DFT results

hexagonal Ta2 Zr1 in #194 by HISS -> DOS near E_F (about ±0.4 eV) 1.413 states/eV per atom
In3Ga2Te5 in C2/m by PBEsol -> DOS near E_F (about ±0.4 eV) 0.416 states/eV per atom
Nb4O5 in P42/nmc, Sb substituting for Nb, 1 in 16 by mBEEF (remark: doubtful: a missing or small moment may come from starting with too little spin, or none) -> DOS near E_F (about ±0.4 eV) 0.320 states/eV per atom
B19 TiAu in Pmma by HISS -> DOS near E_F (about ±0.4 eV) 0.487 states/eV per atom, spin polarisation of the electronic states near the Fermi level -9.61 %, largest atomic spin magnetic moment 1.212 Bohr magnetons; vs experimental value: ordered moment = 0.15 μB (orthorhombic Pmma, for Ti, neutron diffraction)
Ta3RhCo8 in P2/m, Ti substituting for Ta (next to 10 Co and 2 Rh), 1 in 6 by SOGGA -> DOS near E_F (about ±0.4 eV) 1.132 states/eV per atom
HfTiInAl in P4mm, Nb substituting for Hf, 1 in 8 by HSE06 -> DOS near E_F (about ±0.4 eV) 0.502 states/eV per atom
RhAl3 in P42/mnm, neutral Rh vacancy, 32-atom cell by MS0 -> DOS near E_F (about ±0.4 eV) 0.228 states/eV per atom
hexagonal As1 C2 Ti3 in #194 by r2SCAN -> DOS near E_F (about ±0.4 eV) 0.417 states/eV per atom
Sr2MnBiO6 in C2/m by r2SCAN -> DOS near E_F (about ±0.4 eV) 0.141 states/eV per atom, spin polarisation of the electronic states near the Fermi level -6.18 %, largest atomic spin magnetic moment 3.008 Bohr magnetons
trigonal Ag9 In5 in #156, cadmium-on-indium substitution (site 4 of 5), 20% Cd by PBEsol -> DOS near E_F (about ±0.4 eV) 0.316 states/eV per atom
ScCu2Al in Fm-3m, W substituting for Sc, 1 in 8 by N12 -> DOS near E_F (about ±0.4 eV) 0.335 states/eV per atom
FeIr3Ag2Rh10 in P4mm, middle pair by PBEsol -> DOS near E_F (about ±0.4 eV) 1.276 states/eV per atom, spin polarisation of the electronic states near the Fermi level -4.00 %, largest atomic spin magnetic moment 3.090 Bohr magnetons, pair interaction energy E_int (negative values indicate attraction) 0.428 eV
rhombohedral Cd1 Mg1 Pt3 Si1 in #160 by optB88-vdW (remark: doubtful: the average over energy may be far from the value at the Fermi level itself, and can even change the other way) -> DOS near E_F (about ±0.4 eV) 0.260 states/eV per atom
orthorhombic S3 Te1 Y4 in #65 by r2SCAN -> DOS near E_F (about ±0.4 eV) 0.368 states/eV per atom
orthorhombic Au1 Cu2 Pd2 in #63 by r2SCAN+D3(BJ) -> DOS near E_F (about ±0.4 eV) 0.499 states/eV per atom
monoclinic Ag1 Pd1 Sr2 in #11, neutral vacancy on the palladium sublattice, 32-atom cell by r2SCAN -> DOS near E_F (about ±0.4 eV) 0.480 states/eV per atom
HfMnSi in Pnma, As substituting for Si, 25% As by PBEsol -> DOS near E_F (about ±0.4 eV) 0.675 states/eV per atom, total spin moment per cell 6.579 Bohr magnetons, largest atomic spin magnetic moment 1.937 Bohr magnetons
hexagonal C1 Ga2 Mo2 in #194, palladium-on-molybdenum substitution, 1 in 16 by r2SCAN+SOC -> DOS near E_F (about ±0.4 eV) 0.358 states/eV per atom
rhombohedral Bi2 La1 Y1 in #166, phosphorus-on-bismuth substitution, 1 in 14 by HSE06 -> DOS near E_F (about ±0.4 eV) 0.114 states/eV per atom
cubic Ba6 N1 Na16 in #229 by r2SCAN+D4 -> DOS near E_F (about ±0.4 eV) 0.742 states/eV per atom
trigonal S15 Sb1 Ta8 in #156 by HSE06+D3(BJ) -> DOS near E_F (about ±0.4 eV) 0.454 states/eV per atom
Mo2RhCo in Pmmm by optB88-vdW -> DOS near E_F (about ±0.4 eV) 0.822 states/eV per atom
triclinic Al1 C4 Ti1 V2 in #2, neutral vacancy on the vanadium sublattice, 32-atom cell by PBEsol -> DOS near E_F (about ±0.4 eV) 0.319 states/eV per atom
awaruite (Ni3Fe), tungsten-on-nickel substitution, 1 in 24 by r2SCAN -> DOS near E_F (about ±0.4 eV) 0.657 states/eV per atom, spin polarisation of the electronic states near the Fermi level -54.01 %, total spin moment per cell 39.24 Bohr magnetons, largest atomic spin magnetic moment 3.195 Bohr magnetons
orthorhombic Mo1 N1 in #63 by BEEF-vdW -> DOS near E_F (about ±0.4 eV) 0.411 states/eV per atom
monoclinic Hf1 Nb2 S8 Sn1 in #10, neutral vacancy on the sulfur sublattice (next to 1 Nb and 2 Sn), 24-atom cell by optB86b-vdW -> DOS near E_F (about ±0.4 eV) 0.392 states/eV per atom
tetragonal Al3 La2 Si1 Zn4 in #115, neutral vacancy on the silicon sublattice, 40-atom cell by HSE06 -> DOS near E_F (about ±0.4 eV) 0.258 states/eV per atom
cubic Ag3 Cd1 in #221 by HSE06 -> DOS near E_F (about ±0.4 eV) 0.188 states/eV per atom
tetragonal Au1 Bi3 Ca4 in #123, mercury-on-gold substitution, 1 in 4 by r2SCAN+SOC -> DOS near E_F (about ±0.4 eV) 0.354 states/eV per atom
rhombohedral Al5 Mo1 in #167 by LDA -> DOS near E_F (about ±0.4 eV) 0.277 states/eV per atom
VCoPt2 in P4/mmm by PBEsol -> DOS near E_F (about ±0.4 eV) 1.341 states/eV per atom, spin polarisation of the electronic states near the Fermi level 13.38 %, largest atomic spin magnetic moment 0.380 Bohr magnetons
hexagonal N1 Ti2 Zn1 in #194 by HSEsol -> DOS near E_F (about ±0.4 eV) 0.337 states/eV per atom